Computed values

LiAgAl₂Se₄ in I4̄2m, +1.8% [110]/[001] shear strain by HSE06 → calculated band gap Eg 2.6 eV
titanium (Ti) in Pm3̄n by PBEsol+SOC → calculated band gap Eg 0.0 eV; vs measured: Ti (P63/mmc): band gap = 0 eV (a metal, no gap)
CdGaSbTe in R3m, (0001) plane strained biaxially by +0.75% by B3PW91 → calculated band gap Eg 0.8 eV
NbRu2Pt in P4/mmm, +3.38% shear strain between [100] and [001] by LAK → calculated band gap Eg 0.0 eV
BaHfRuAs₂ in I4̄m2 by optB86b-vdW → calculated band gap Eg 0.0 eV
Cd₂Mg₂S₃Se in Pmm2 by HSE06 → calculated band gap Eg 2.8 eV
Li₂CaSnTe₂Se₂ in Fmm2 by N12-SX → calculated band gap Eg 1.6 eV
γ-magnesium hydride in Pbcn, Pbcn starting configuration by PBE0 → calculated band gap Eg 5.5 eV